Calculated properties

raspite (PbWO₄) by r2SCAN (remark: without LO-TO splitting) -> ω_max(Γ) 889 cm-1 [experimental value: highest zone-centre phonon = 870 cm⁻¹ (Raman spectroscopy)]
Nd₃GdAl₄O₁₂ [No. 6] by r2SCAN (remark: without LO-TO splitting) -> ω_max(Γ) 768 cm-1
GaAl(BO₃)₂ [No. 148] by r2SCAN (remark: without LO-TO splitting) -> ω_max(Γ) 1263 cm-1
gamma-WO₃ by r2SCAN (remark: without LO-TO splitting) -> ω_max(Γ) 1075 cm-1
SrTa₂O₆ [No. 162] by HSE06 (remark: without LO-TO splitting) -> ω_max(Γ) 781 cm-1
Nd₃Si₆N₁₁ [No. 100] by r2SCAN (remark: without LO-TO splitting) -> ω_max(Γ) 1169 cm-1
Pb₂BeSi₂O₇ [No. 15] by r2SCAN (remark: without LO-TO splitting) -> ω_max(Γ) 990 cm-1
ScHfTaO₆ [No. 60] by HSE06 (remark: without LO-TO splitting) -> ω_max(Γ) 833 cm-1
Sc₂WO₆ [No. 13] by r2SCAN (remark: without LO-TO splitting) -> ω_max(Γ) 859 cm-1
LaNbO₄ [No. 36] by r2SCAN (remark: without LO-TO splitting) -> ω_max(Γ) 804 cm-1 [experimental value: LaNbO4 (C2/c): highest zone-centre phonon = 803 cm⁻¹ (at room temperature, by Raman spectroscopy, on a polycrystal)]
ScAlO₃ [No. 161] by r2SCAN (remark: without LO-TO splitting) -> ω_max(Γ) 719 cm-1
ScGaO₃ [No. 62] by r2SCAN (remark: without LO-TO splitting) -> ω_max(Γ) 691 cm-1